dititanium nitride (Ti$_{2}$N) (R$\bar{3}$m) by PBE => volume 12.6 Å³/atom; vs measured: Ti2N (I41/amd): volume 12.58 Å³/atom (diffraction)
Mn$_{3}$Ag$_{2}$Al$_{5}$ (P4/mmm) by MACE-MPA-0 (machine-learned potential) => shear modulus (Hill average) 42.28 GPa, Young's modulus (Hill average) 112.7 GPa, elastic constant C11 200.7 GPa, elastic constant C12 64.88 GPa, elastic constant C13 91.31 GPa, elastic constant C33 125.9 GPa
Ni$_{4}$GaAl$_{7}$ (R3m) by MACE-MPA-0 (machine-learned potential) => bulk modulus 106 GPa
Na3LiI4 (P-43m) by PBE => calculated smallest direct gap 3.835 eV
lithium aluminium oxide (LiAlO$_{2}$) (P6$_{3}$/mmc) by r2SCAN => volume 9.8 Å³/atom; vs measured: LiAlO2 (P41212): volume 10.52 Å³/atom (diffraction)
GeBiSbTe4 (No. 3) by LDA => energy of formation -0.03 eV/atom
Ag$_{3}$CrO$_{3}$ (P4$_{2}$/mnm) by PBE+U => volume 14.4 Å³/atom
hexagonal lanthanum trichloride by PBE0 => calculated band gap 6.45 eV; vs measured: band gap 7.0 eV
PtNi$_{3}$SiGe$_{3}$ (Pm) by PBEsol => density of states within about 0.2 eV of the Fermi level 0.309 states/eV per atom
Al$_{2}$PSb (R3m), at 0.5 GPa by PBE => lattice constant a 4.128 Å, lattice constant c 20.34 Å, density 3.430 g/cm³, mean distance to the nearest neighbour 2.462 Å, shortest distance from Sb to its first shell of neighbours 2.601 Å, longest distance from Sb to its first shell of neighbours 2.670 Å
Ta$_{3}$GeS$_{4}$O (P$\bar{6}$m2) by PBE => density 7.234 g/cm³, mean distance to the nearest neighbour 2.350 Å, lattice constant a 7.403 Å, lattice constant c 3.675 Å, mean distance from the Ta site to its 5 nearest neighbours 2.566 Å
CaFe$_{2}$S$_{4}$ (I4$_{1}$/amd) by r2SCAN (remark: doubtful: the average over energy may be far from the value at the Fermi level itself, and can even change the other way) => density of states within about 0.4 eV of the Fermi level 0.608 states/eV per atom
FePd (P-6m2) by revTPSS => volume 13.3 Å³/atom
MnCoPtPd (Pmm2), -0.5% uniaxial strain along [100] by PBEsol => density of states within about 0.4 eV of the Fermi level 1.036 states/eV per atom, largest spin moment on one atom 3.557 μB
hexagonal close-packed elemental rubidium by MACE-MPA-0 (machine-learned potential) => volume 94.8 Å³/atom; vs measured: Rb (Im-3m): volume 88.56 Å³/atom (90 K, diffraction)
Cu$_{2}$ZnZrS$_{4}$ (I$\bar{4}$2m) by PBEsol => calculated smallest direct gap 1.060 eV
MgSnO$_{2}$ (P4mm) by HSE06@PBE => calculated band gap 2.23 eV
AgIn (Pm$\bar{3}$m) by PBEsol => energy of formation 0.03 eV/atom
B2 FeCo by LDA => calculated band gap 0.00 eV; vs measured: FeCo (phase not stated): band gap 0 eV (metallic, no gap)
GaAl (R-3m), +3% biaxial strain in the (10-10) plane by PBEsol (remark: doubtful) => mean Fermi velocity 14.36 10⁵ m/s, energy relative to the unstrained cell 3.470 meV/atom
PbSi$_{4}$C$_{5}$ (I$\bar{4}$) by PBE => energy of formation 0.17 eV/atom
GaAlN2 (P3m1), +2.4% biaxial strain in the (0001) plane by LDA => volume 11.1 Å³/atom
FePdNi6 (P4/mmm) by PBEsol => density of states within about 0.2 eV of the Fermi level 1.154 states/eV per atom, spin polarisation near the Fermi level -66.16 %, largest spin moment on one atom 2.777 μB
PtCo3Ge2Si2 (Pm), +2% uniaxial strain along [001], other dimensions held by PBEsol => density of states within about 0.2 eV of the Fermi level 0.396 states/eV per atom, energy relative to the unstrained cell 4.290 meV/atom, uniaxial stress, positive in tension 5.411 GPa